Calculated properties

| Crystal | Space group | Case | Functional | Remark | Result | experiment |
|---|---|---|---|---|---|---|
| TiHfCN | P4/mmm | - | DFT (PBEsol) | doubtful: it includes the strain energy of another functional's geometry | ΔHf -1.4 eV per atom | - |
| NiPtGe₂(100) surface | Pmn2₁ | 7.2-Å-thick slab | WC | - | electronic DOS in a window of about ±0.2 eV centered on the Fermi energy 0.494 states/eV per atom | - |
| YB₆ | Pm-3m | point defect Sr_Y, substituted fraction x = 1/8 | DFT (r2SCAN) | doubtful: it includes the strain energy of another functional's geometry | substitution energy E_sub -0.5 eV | - |
| Cd₄Mg₂Se₃Te₃ | P3m1 | point defect Sb_Cd (site 2 of 4), substituted fraction x = 1/12 | DFT (PBE) | doubtful: the moment doesn't fit the electron count, so bands are partly filled on this k-mesh | total magnetization of the cell 0.778 Bohr magnetons; maximum spin magnetic moment on a single atom 0.201 Bohr magnetons | - |
| KNi2Se2 | I4/mmm | Rb substituting for K, 1 in 5 | DFT (PBEsol) | - | lattice constant a 3.876 angstrom; average of the 20 shortest interatomic distances from the doping site 3.621 angstrom; lattice volume change on a per-atom basis 1.524 % | - |
| Al₂Mo₃Ta₃C₄ | P3m1 | point defect Si_Al (site 1 of 2), Si doping level: 16.7% | DFT (PBEsol) | - | lattice constant a 3.063 angstrom; cell length c 18.59 angstrom; average of the 12 shortest interatomic distances from the doping site 2.890 angstrom; lattice volume change on a per-atom basis -0.451 % | - |
| α-HgI₂ | - | freestanding sheet, 1L | r2SCAN+D3(BJ) | - | electron affinity χ 4.2 eV | - |
| ReW₂S₆ | Cm | - | rev-vdW-DF2 | doubtful | electronic DOS in a window of about ±0.4 eV centered on the Fermi energy 0.408 states/eV per atom | - |
| TiO₂(B) | - | (100) facet, 11.6-Å-thick slab | DFT (PBEsol) | - | average distance from each atom to its closest neighbor 1.844 angstrom; slab thickness d between the centres of the outermost atoms 11.44 angstrom; shortest interatomic contact 1.728 angstrom | - |
| tolbachite (CuCl2) | C2/m | - | PBE0 | - | magnetic moment per atom 0.3 μ_B/atom | - |
| WNbTe₄ | P-6m2 | point defect Nbᵢ×, supercell size: 24 atoms, reference: pure elements | MS2 | doubtful: it includes the strain energy of another functional's geometry | defect formation enthalpy ΔHf 0.9 eV | - |
| TiMg₂GeO₆ | R3 | point defect Ga_Ge, substituted fraction x = 1/4 | HSEsol | - | calculated widest gap in the density of states around EF 4.625 eV; calculated ε(lowest unoccupied) − ε(highest occupied) 0.000 eV; total magnetization of the cell 1 Bohr magnetons; maximum spin magnetic moment on a single atom 0.142 Bohr magnetons | - |
| PtSSe | - | freestanding sheet | DFT (PBE) | doubtful | ionization potential (IP) 6.3 eV | - |
| ordered Mg₀.₂₅Zn₀.₇₅O | Cm | point defect Al_Zn (site 2 of 3), substituted fraction x = 1/12 | DFT (PBE) | - | lattice constant a 11.96 angstrom; length of lattice vector b 3.289 angstrom; cell length c 5.673 angstrom; average of the 4 shortest interatomic distances from the doping site 1.820 angstrom; lattice volume change on a per-atom basis -0.056 % | - |
| HfTiSi2O8 | I-4m2 | - | WC | - | calculated energy band gap 2.6 eV | - |
| L21-AlTiNi₂ | - | point defect V_Ti×, supercell size: 32 atoms | DFT (r2SCAN) | - | electronic DOS in a window of about ±0.4 eV centered on the Fermi energy 0.724 states/eV per atom | - |
| hexagonal ZnSe(10-10) surface | - | 14.0-Å-thick slab | DFT (PBE) | - | ionization potential (IP) 5.7 eV | ZnSe (F-43m): ionisation energy = 6.82 eV (vacuum-cleaved surface) |
| YIrCoSi2 | I-4m2 | neutral Y-on-Co antisite, 25-atom cell | DFT (PBE) | - | mean outward relaxation of the nearest neighbours around the defect 0.276 angstrom; maximum host-atom displacement 0.276 angstrom | - |
| WTaTe₄ | P-6m2 | - | DFT (PBE) | doubtful: the average over energy may be far from the value at the Fermi level itself, and can even change the other way | electronic DOS in a window of about ±0.4 eV centered on the Fermi energy 0.438 states/eV per atom | - |
| Mo₅W₂(001) surface | C2/m | 5.2-Å-thick slab | MACE-MPA-0 (machine-learned potential) | - | surface energy σ 3.3 J/m^2 | - |
| ordered Hf₀.₇₅Zr₀.₂₅O₂ | P1 | - | rev-vdW-DF2 | doubtful: it includes the strain energy of another functional's geometry | ΔHf -3.8 eV per atom | - |
| tetragonal CsAuI3 perovskite | I4/mmm | - | MACE-MPA-0 (machine-learned potential) | - | atomic volume 46 A^3/atom | volume = 41.49 Å³/atom (297 K, diffraction) |
| niningerite (MgS) | - | (001) facet, 12.9-Å-thick slab | AM05 | - | ionization potential (IP) 5.3 eV | - |
| CuBi2 | I4/mcm | (101) surface, 8.8 Å film | DFT (PBE) | doubtful | electronic DOS in a window of about ±0.2 eV centered on the Fermi energy 0.503 states/eV per atom | - |
| ordered Ta₀.₂₅Nb₀.₇₅Al₃ | Pmmm | - | SevenNet-l3i5 (machine-learned potential) | - | Voigt–Reuss–Hill shear modulus 37.97 GPa; E_VRH 104.0 GPa; Hill-averaged Poisson ratio 0.370 | - |
| cubic K2PtBr6 | Fm-3m | (111) surface, 5.8 Å film | HSE06@PBE | - | calculated energy band gap 2.6 eV | - |
| Pt₃HfSe₈ | P2/m | freestanding sheet, 1L | PBE+D3(BJ) | - | cleavage energy 0.5 J/m^2 | - |
| LaRhGe3 | I4mm | - | revPBE | doubtful: it includes the strain energy of another functional's geometry | ΔHf -0.7 eV per atom | - |
| Y2TeSe | R-3m | neutral Te vacancy, 28-atom cell, from the pure elements | MACE-MPA-0 (machine-learned potential) | - | defect formation enthalpy ΔHf 3.4 eV | - |
| ε-Fe₃N | - | point defect Fe_N×, 24-atom simulation cell, N-rich chemical potentials | SevenNet-0 (machine-learned potential) | - | defect formation enthalpy ΔHf 3.3 eV | - |
| ordered CdIn₀.₅Ga₁.₅O₄ | R-3m | point defect Cl_O (next to 1 Cd and 3 Ga), substituted fraction x = 1/16 | DFT-LDA | - | calculated widest gap in the density of states around EF 1.191 eV; calculated ε(lowest unoccupied) − ε(highest occupied) 0.000 eV | - |
| C54 TiGe₂(010) surface | Fddd | 4.3-Å-thick slab | DFT (PBEsol) | - | WF 4.7 eV | - |